First-principles data

When CsHf2OTe2 (P4/mmm) is calculated with r2SCAN+rVV10, the mean atomic volume is 27.2 Å³/atom.

When Ti7Si3N9 (P3m1) is calculated with r2SCAN, the mean atomic volume is 10.4 Å³/atom.

When Ti3TaO3N (Pmm2) is calculated with r2SCAN, the mean atomic volume is 10.5 Å³/atom.

When LuCu16B15S32 (P-4) is calculated with B3LYP, the mean atomic volume is 15.3 Å³/atom.

When Hf7SnO16 (P2) is calculated with r2SCAN, the mean atomic volume is 12.2 Å³/atom.

When Pd4HgZn2Bi (I4/mmm) is calculated with r2SCAN, the mean atomic volume is 16.7 Å³/atom.

When Ni10Co5O16 (C2) is calculated with r2SCAN+U, the mean atomic volume is 9.6 Å³/atom.

We ran r2SCAN on Zr4N5 (C2/m) and found that its mean atomic volume is 14.2 Å³/atom.

When Ca4IrO6 (R-3c) is calculated with r2SCAN, the mean atomic volume is 12.7 Å³/atom. When it is measured, the volume is 12.59 Å³/atom (293 K, diffraction).

We ran r2SCAN on Zn12As7Te2 (P1) and found that its mean atomic volume is 22.1 Å³/atom.

When RbK28Li3Si32 (R-3) (NM calculation) is calculated with r2SCAN+rVV10, the mean atomic volume is 30.7 Å³/atom.

We ran r2SCAN on CaNi5 (F-43m) and found that its mean atomic volume is 13.1 Å³/atom.